{"compound": "monoclinic Ba₂Mg₆Si₂Ge", "space_group": "Cm, No. 8", "method": "HSE06 hybrid DFT", "remark": "doubtful: it includes the strain energy of another functional's geometry", "formation energy [eV/atom]": -0.3}
{"compound": "orthorhombic TiCo₂CuAlGa", "space_group": "Pmm2, No. 25", "system": "50% unlike-species pairs, Pmm2 ordering", "method": "mBEEF", "remark": "doubtful: it includes the strain energy of another functional's geometry", "formation energy [eV/atom]": -0.4}
{"compound": "tetragonal Sr₃HfGeO₇", "space_group": "I4mm, No. 107", "method": "DFT (PBEsol)", "formation energy [eV/atom]": -2.9}
{"compound": "Mg9Te2SeC9", "space_group": "P-62m", "method": "SCAN+rVV10", "remark": "doubtful: it includes the strain energy of another functional's geometry", "formation energy [eV/atom]": 0.0}
{"compound": "tetragonal Cu₂ZnSnSe₄", "space_group": "I4̄2m, No. 121", "method": "DFT (PBEsol)", "formation energy [eV/atom]": -0.4, "measured": "Cu2ZnSnSe4 (I-4): formation enthalpy -392 kJ/mol (calorimetry of direct synthesis from the elements)"}
{"compound": "tetragonal Ca₃HfGeO₇", "space_group": "I4mm, No. 107", "method": "vdW-DF-cx", "remark": "doubtful: it includes the strain energy of another functional's geometry", "formation energy [eV/atom]": -2.9}
{"compound": "HNiTe2", "space_group": "Pmn21", "method": "LAK", "remark": "doubtful: it includes the strain energy of another functional's geometry", "formation energy [eV/atom]": 0.0}
{"compound": "cubic K₂IrBr₆", "space_group": "Fm3̄m, No. 225", "method": "AM05", "formation energy [eV/atom]": -1.0}
{"compound": "tetragonal Fe₃Co₂", "space_group": "I4/mmm, No. 139", "method": "DFT (PBEsol)", "formation energy [eV/atom]": 0.0}
{"compound": "CeRuAsO", "space_group": "P4/nmm", "method": "rev-vdW-DF2", "remark": "doubtful: it includes the strain energy of another functional's geometry", "formation energy [eV/atom]": -1.9}
{"compound": "Cu2TiSe2Te", "space_group": "Imm2", "method": "PET-OMat-S (machine-learned potential)", "formation energy [eV/atom]": -0.4}
{"compound": "tetragonal BeCu₂GeTe₄", "space_group": "I4̄, No. 82", "method": "rSCAN", "remark": "doubtful: it includes the strain energy of another functional's geometry", "formation energy [eV/atom]": -0.2}